Simulation summary

* V3KO7 (Pmmn, orthorhombic): r²SCAN+U energy of formation -2.42 eV per atom
* Sc5CuSe4 (I4/m, tetragonal): DFT-r2SCAN energy of formation -1.49 eV per atom
* In31MnO32 (I4mm, tetragonal): DFT-r2SCAN energy of formation -1.54 eV per atom
* Bi2Tl2Y5 (Cmce, orthorhombic): r²SCAN+rVV10 energy of formation -0.81 eV per atom
* AlOsSc2 (P4/mmm, tetragonal): r²SCAN+rVV10 energy of formation -0.55 eV per atom
* MoSi2-type PdTi2 (I4/mmm, tetragonal): DFT-r2SCAN energy of formation -0.46 eV per atom
* zinc-blende InP (F-43m, cubic): HSEsol energy of formation -0.32 eV per atom [expt.: formation enthalpy -88.7 kJ/mol (298 K)]
* MoCrB2 (Amm2), no spin: DFT-r2SCAN energy of formation -0.43 eV per atom
* TiMn2S6 (P-3m1, trigonal): r²SCAN+rVV10 energy of formation -1.04 eV per atom
* Zr2Te (C2/m, monoclinic): DFT-r2SCAN energy of formation -0.71 eV per atom
* TaSr2N3 (C2/c, monoclinic): DFT-r2SCAN energy of formation -1.36 eV per atom
* La8MgIr24Ga15 (Cmm2), no spin: DFT-r2SCAN energy of formation -0.73 eV per atom
* RhCa7Sr24O32 (Pm, monoclinic): DFT-r2SCAN energy of formation -2.90 eV per atom
* InTe3 (Cmcm, orthorhombic): r²SCAN+rVV10 energy of formation -0.19 eV per atom
* N4Te6 (F-43m, cubic), nonmagnetic calculation: r²SCAN+rVV10 energy of formation 0.89 eV per atom
* TlO2H (Pmn2_1, orthorhombic): DFT-r2SCAN energy of formation -0.89 eV per atom
* Zr16Al4CN12 (P6_3mc, hexagonal), nonmagnetic calculation: DFT-r2SCAN energy of formation -1.50 eV per atom
* Y3InO (Pm-3m): DFT-r2SCAN energy of formation -1.57 eV per atom
* Sc2MnO4 (Fd-3m, cubic): r²SCAN+U energy of formation -3.38 eV per atom
* Al2SiO5 (Pnnm): DFT-r2SCAN energy of formation -3.21 eV per atom [expt.: formation enthalpy -2592 kJ/mol, or -3.358 eV/atom (298 K, NIST-JANAF thermochemical tables)]
* Sn2BeMgP4 (I-4, tetragonal): DFT-r2SCAN energy of formation -0.33 eV per atom
* Sr2Pd3Sb3 (Immm): r²SCAN+rVV10 energy of formation -0.89 eV per atom
* AgZn2InTe4 (I-42m): HSEsol energy of formation -0.47 eV per atom
* Zn15BO16 (Cm, monoclinic): r²SCANh energy of formation -1.67 eV per atom
* SnY16C7S8 (P-1, triclinic): DFT-HSE06 energy of formation -1.39 eV per atom
* NbBiO4 (Pbcn, orthorhombic): DFT-r2SCAN energy of formation -2.28 eV per atom
* TiSc15Mg8O32 (R-3m, rhombohedral): PBE0 energy of formation -3.42 eV per atom
* Pd72GeSi23 (P1, triclinic): DFT-r2SCAN energy of formation -0.60 eV per atom
* Hf6N5 (C2/m, monoclinic): DFT-PBEsol energy of formation -1.74 eV per atom
* MgS2O7 (P2_12_12_1, orthorhombic): DFT-r2SCAN energy of formation -1.77 eV per atom
* RhLa2Si (Amm2, orthorhombic): r²SCAN+rVV10 energy of formation -0.79 eV per atom
* V2Tl2Rb2O7 (P-3m1, trigonal): DFT-r2SCAN energy of formation -2.20 eV per atom